Computed values

Crystal; Symmetry; Case; measured; Method; Remark; Result
SrGa2P2; R-3m; at 600 K; -; r2SCAN; -; "cubic anharmonic force as a percentage of the harmonic force at classical thermal displacements 26; percent of heat-carrying phonon scattering due to four-phonon processes 12; coherences' conductivity κC as a percentage of total lattice thermal conductivity 3"
paraelectric barium monoaluminate; -; free holes; -; HSE06 + spin-orbit coupling; -; "thermopower at 600 K for a doping level of 1e+18 cm⁻³ 822 μV K⁻¹; thermopower at 600 K for a doping level of 1e+19 cm⁻³ 624 μV K⁻¹; thermopower at 600 K for a doping level of 1e+20 cm⁻³ 425 μV K⁻¹; thermopower at 600 K for a doping level of 1e+21 cm⁻³ 224 μV K⁻¹"
YbFe4P12; Im-3, no. 204; -; -; r2SCAN; -; mean atomic volume 13.8 Å3/atom
cuprous sulfate (Cu2SO4); Fddd, no. 70; -; -; r2SCAN+rVV10; -; isochoric specific heat capacity (298 K) 0.547 J/g·K
Sr2Cu2ZnO2Se2; I4/mmm, no. 139; free holes; -; HSE06 + spin-orbit coupling; -; "(PF/τ)_max (300 K) 8.7 ×10¹⁰ W/(m K² s); (PF/τ)_max (600 K) 25 ×10¹⁰ W/(m K² s); (PF/τ)_max (900 K) 42 ×10¹⁰ W/(m K² s)"
Ba3InRuIrO9; P63mc, no. 186; -; -; r2SCAN and HSE06; -; static dielectric constant κ 21.9
B3 zinc(II) oxide; -; -; ZnO (P63mc): highest zone-centre phonon 552 cm⁻¹ (the silent B1 mode, at 10 K, by inelastic neutron scattering, on a single crystal); r2SCAN; without LO-TO splitting; maximum zone-center phonon frequency (no LO-TO splitting) 391 cm^-1
CdZn3S4; P-43m, no. 215; -; -; r2SCAN; -; "optical dielectric constant 5.46; ionic part of the relative permittivity 3.33; index of refraction (n) 2.34; birefringence Δn 0.000; normal-incidence reflectivity from ε∞ 0.161; αe 23.9 Å³ per formula unit"
CaAs2O6; P63/mcm, no. 193; temp. 600 K; -; r2SCAN; -; "median vg (heat carriers, highest-κ direction) 3.3 km/s; median lifetime of heat-carrying phonons along the direction of highest thermal conductivity 5.2 ps"
TeSe5; C2, no. 5; -; -; r2SCAN+rVV10 and r2SCAN; -; "centre of the most intense infrared absorption band 131 cm^-1; infrared intensity IIR of the strongest IR-active phonon 104 km/mol; total infrared intensity 325 km/mol; max. polar LO freq. 231 cm^-1"
Ag2BeSiTe4; I-4; -; -; r2SCAN+rVV10; -; "Ag phonon band center 81 cm^-1; Be phonon band center 417 cm^-1; Si phonon band center 315 cm^-1; Te phonon band center 112 cm^-1"
SrMoF6; P312, no. 149; -; -; r2SCAN+U; without LO-TO splitting; maximum zone-center phonon frequency (no LO-TO splitting) 612 cm^-1